Calculated properties

mTASK gives cadmium germanium nitride (No. 122) a computed band gap Eg of 1.73 eV.
HSE06 hybrid DFT gives LaThPt₄Si₄ (No. 65) a computed band gap Eg of 0.00 eV.
HSE06 hybrid DFT gives the Ca₄Pt₃Ag(101̄0) surface (No. 166) (7.1 Å slab) a computed band gap Eg of 0.00 eV.
HSE06 hybrid DFT predicts that the PtAg₃Zn₄(110) surface (No. 123) (10.2 Å slab) has a computed band gap Eg of 0.00 eV.
LAK gives the LiGeBiTe₃(112̄0) surface (No. 156) (6.4 Å slab) a computed band gap Eg of 0.75 eV.
r2SCAN meta-GGA gives the Ti₃VC₂N₂(010) surface (No. 12) (6.0 Å slab) a computed band gap Eg of 0.00 eV.
HSEsol gives Mn2Fe3Pt2Ni3 (P4mm) (remark: not the ground state) a computed band gap Eg of 0.00 eV.
HSE06 hybrid DFT gives the (110) surface of SrCa2Au (P4mm) (8.0 Å film) a computed band gap Eg of 0.00 eV.
PBEsol+DMFT predicts that the YFe₂BSi(100) surface (No. 107) (5.6 Å slab) has a computed band gap Eg of 0.00 eV.
r2SCAN meta-GGA gives a sheet of PdNb2S6 (C2/m) (1 layer) a computed band gap Eg of 0.00 eV.
HSE06 hybrid DFT gives MnRuNiAl (No. 216) a computed band gap Eg of 0.00 eV.
HSE06 hybrid DFT predicts that a (001)-oriented film of AgSnMnTe₃ (~9 Å thick, indexed on the ordered crystal's axes, outermost Te replaced by S) has a computed band gap Eg of 0.00 eV.
SCAN+rVV10 predicts that K₂NaI₃ (No. 71) has a computed band gap Eg of 4.23 eV.
HSE06 hybrid DFT gives a (110) film of ZrTaRu (about 11 Å thick, with Rh for the outermost Ru) a computed band gap Eg of 0.00 eV.
HSE06 hybrid DFT predicts that Hf₂SnN₄ (No. 63) has a computed band gap Eg of 1.52 eV.
BEEF-vdW gives CuIn₃ (No. 11) a computed band gap Eg of 0.00 eV.
HSE06 hybrid DFT gives the (11-20) surface of BaTaRhO6 (P312) (5.3 Å film) a computed band gap Eg of 2.17 eV.
HSE12 predicts that the beta-TaNO(110) surface (No. 14) (7.0 Å slab) has a computed band gap Eg of 3.27 eV. Experimentally, bulk TaNO (P21/c) has a band gap of 2.5 eV.
HSEsol predicts that the (001) surface of Pd13Sn2 (P-1) (15.4 Å film) has a computed band gap Eg of 0.00 eV.
r2SCAN meta-GGA predicts that β-tin nitride has a computed band gap Eg of 0.54 eV. In the lab, Sn3N4 (γ, spinel, Fd-3m) shows a band gap of 1.55 eV.
HSE06 hybrid DFT gives the LaNiSiN(100) surface (No. 129) (5.7 Å slab) a computed band gap Eg of 0.00 eV.
DFT-LDA predicts that the Sc₂ZrIn(100) surface (No. 139) (10.9 Å slab) has a computed band gap Eg of 0.00 eV.
HSE06 hybrid DFT predicts that the Rh₄NiZn(010) surface (No. 12) (15.7 Å slab) has a computed band gap Eg of 0.00 eV.
BLYP gives La2PdSn4 (Pm) a computed band gap Eg of 0.00 eV.
HSE06 hybrid DFT gives CoPdAu₂Sn₄ (No. 12) a computed band gap Eg of 0.00 eV.
HISS gives the PbHg₄Se₅(100) surface (No. 44) (8.8 Å slab) a computed band gap Eg of 1.75 eV.
HSE06 hybrid DFT predicts that the lead metastannate(112̄0) surface (No. 167) (5.8 Å slab) has a computed band gap Eg of 4.51 eV. In the lab, bulk PbSnO3 (Fd-3m) shows a band gap of 2.8 eV (powder, UV-vis diffuse reflectance).
HSE06 hybrid DFT predicts that the hexagonal vanadium diboride(101̄1) surface (11.7 Å slab) has a computed band gap Eg of 0.00 eV. In experiments on bulk VB2 (P6/mmm), the band gap is 0 eV (a metal, no gap).
HSE06 hybrid DFT gives Ba3P2O2Se6 (P-3m1) a computed band gap Eg of 2.05 eV.
HSE06 hybrid DFT gives NbVAu (No. 65) a computed band gap Eg of 0.00 eV.
HSEsol predicts that the SnF₃(001) surface (No. 225) (4.3 Å slab) has a computed band gap Eg of 4.64 eV.
HSEsol predicts that the Ca₃Pt₂In₃(101̄0) surface (No. 189) (6.4 Å slab) has a computed band gap Eg of 0.00 eV.